{"formula": "RbCdPuTe3", "sg": "Cmcm", "xc": "r²SCAN+rVV10", "E_hull [meV atom⁻¹]": 0.0, "energy of cohesion [eV per atom]": 3.39, "density [g/cm3]": 6.33, "formation energy E_f calculated with spin–orbit coupling (SOC) [eV per atom]": -1.136}
{"formula": "Co5Al", "sg": "Cmmm", "xc": "DFT-r2SCAN", "avg. Bader charge (Co) [e]": -0.38, "avg. Bader charge (Al) [e]": 1.88}
{"formula": "Sr2Pd3PtAs4", "sg": "P-4m2", "xc": "DFT-r2SCAN", "occupation n_4d per Pd atom": 9.3, "occupied Pd 4d band center relative to the Fermi level [eV]": -3.45, "occupation n_5d per Pt atom": 9.1, "occupied Pt 5d band center relative to the Fermi level [eV]": -3.39, "occupation n_4s per As atom": 1.7, "occupied As 4s band center relative to the Fermi level [eV]": -11.35}
{"formula": "Cs3NaTc2O8", "sg": "C2/m", "xc": "DFT-r2SCAN", "mean atomic volume [Å^3/atom]": 20.2}
{"formula": "Ac2HfN2Se2", "sg": "I4/mmm", "xc": "DFT-r2SCAN", "heat of formation [eV per atom]": -2.08}
{"formula": "Al11O15N", "sg": "P1", "xc": "r²SCAN shifted to the HSE06 gap", "direct-transition absorption onset at α = 1 × 10⁴ cm⁻¹ [eV]": 6.27, "computed absorption onset relative to the band gap [eV]": 0.31, "direct-transition absorption onset at α = 10 × 10⁴ cm⁻¹ [eV]": 8.05, "α_direct at λ = 589 nm [per μm]": 0.00, "ideal solar cell efficiency η (thickness L = 0.5 μm, direct absorption) [%]": 0.0}
{"formula": "TiMo2B2", "sg": "P4/mbm", "xc": "DFT-r2SCAN", "CIELAB lightness L*": 79, "colour parameter a*": 0.00, "b*": 4, "CIELAB chroma C*": 4}
{"formula": "ordered Ba0.5Sr0.5Mg", "sg": "Fm-3m", "xc": "DFT-r2SCAN", "reflection dip wavelength λ_dip [nm]": 700, "reflectance R(λ_dip) [%]": 49}
{"formula": "C7H9ClN4O", "sg": "P-1", "xc": "r²SCAN+rVV10", "average QTAIM atomic volume of C [Å3]": 7.6, "average QTAIM atomic volume of H [Å3]": 4.7, "average QTAIM atomic volume of O [Å3]": 17.0, "average QTAIM atomic volume of N [Å3]": 13.8, "average QTAIM atomic volume of Cl [Å3]": 34.8}
{"formula": "Ca4Ga2Al", "sg": "R-3m", "xc": "DFT-r2SCAN", "heat of formation [eV per atom]": -0.33}
{"formula": "Y5Sc5Sn6", "sg": "Amm2", "xc": "DFT-r2SCAN", "Y 4d projected DOS at the Fermi level (states/eV per Y atom)": 0.58, "Sc 3d projected DOS at the Fermi level (states/eV per Sc atom)": 0.86, "Sn 5s projected DOS at the Fermi level (states/eV per Sn atom)": 0.006, "Sn 5p projected DOS at the Fermi level (states/eV per Sn atom)": 0.062}
{"formula": "MgIn14Bi", "sg": "Amm2", "xc": "DFT-r2SCAN", "NN In–In separation [Å]": 3.12, "distance between the nearest indium and bismuth atoms [Å]": 3.19, "distance between the nearest magnesium and bismuth atoms [Å]": 3.23}
{"formula": "Ca2CrRuO6", "sg": "C2/m", "xc": "r²SCAN+U", "average QTAIM atomic volume of Ca [Å3]": 11.4, "average QTAIM atomic volume of Cr [Å3]": 7.3, "average QTAIM atomic volume of Ru [Å3]": 9.6, "average QTAIM atomic volume of O [Å3]": 11.9}
{"formula": "La6Mg23C", "sg": "Fm-3m", "xc": "DFT-r2SCAN", "mean atomic volume [Å^3/atom]": 25.6, "observed": "volume = 26.03 Å³/atom (298 K, diffraction)"}
{"formula": "La5Ni2", "sg": "C2/c", "xc": "DFT-r2SCAN", "DOS at EF [per eV per atom]": 1.05}
{"formula": "Sr4Ag2N", "sg": "I4/mmm", "xc": "DFT-r2SCAN", "occupation n_4d per Ag atom": 9.9, "occupied Ag 4d band center relative to the Fermi level [eV]": -4.81, "occupation n_2p per N atom": 4.9, "occupied N 2p band center relative to the Fermi level [eV]": -1.69}
{"formula": "Cu7Al", "sg": "Fm-3m", "xc": "DFT-r2SCAN", "400–700 nm absorption cross section per volume of a sphere in water in the small-particle limit [μm²/μm³]": 28, "700–1350 nm absorption cross section per volume of a sphere in water in the small-particle limit [μm²/μm³]": 1.4}
{"formula": "MnPt6Ge", "sg": "P4/mmm", "xc": "DFT-r2SCAN", "N(EF) with SOC [per eV per atom]": 0.68}
{"formula": "Sr3USc2As6", "sg": "C2/m", "xc": "r²SCAN+rVV10", "occupation n_6d per U atom": 3.0, "occupation n_5f per U atom": 2.7, "centroid of the occupied U 5f PDOS (E_VBM = 0) [eV]": -0.59, "occupation n_3d per Sc atom": 1.6, "occupation n_4s per As atom": 1.6, "centroid of the occupied As 4s PDOS (E_VBM = 0) [eV]": -9.46}
{"formula": "AmTc2O8", "sg": "P-3m1", "xc": "r²SCAN+rVV10", "Am 6d projected DOS at the Fermi level (states/eV per Am atom)": 0.041, "Am 5f projected DOS at the Fermi level (states/eV per Am atom)": 1.32, "Tc 4d projected DOS at the Fermi level (states/eV per Tc atom)": 0.14, "O 2p projected DOS at the Fermi level (states/eV per O atom)": 0.035}
{"formula": "ScRu6As4", "sg": "P-6m2", "xc": "DFT-r2SCAN", "mean atomic volume [Å^3/atom]": 15.0}
{"formula": "Ca2MnIr4Ga3", "sg": "P-4m2", "xc": "DFT-r2SCAN", "DOS at EF [per eV per atom]": 0.33}
{"formula": "Mn3SnBr8", "sg": "R-3m", "xc": "r²SCAN+U+rVV10", "valence-band separation Ev1 − Ev2 within the VBM spin channel [eV]": 0.06}
{"formula": "LaCu6Ga6", "sg": "Immm", "xc": "DFT-r2SCAN", "La 5d projected DOS at the Fermi level (states/eV per La atom)": 0.46, "La 4f projected DOS at the Fermi level (states/eV per La atom)": 0.075, "Cu 3d projected DOS at the Fermi level (states/eV per Cu atom)": 0.080, "Ga 4s projected DOS at the Fermi level (states/eV per Ga atom)": 0.043, "Ga 4p projected DOS at the Fermi level (states/eV per Ga atom)": 0.22}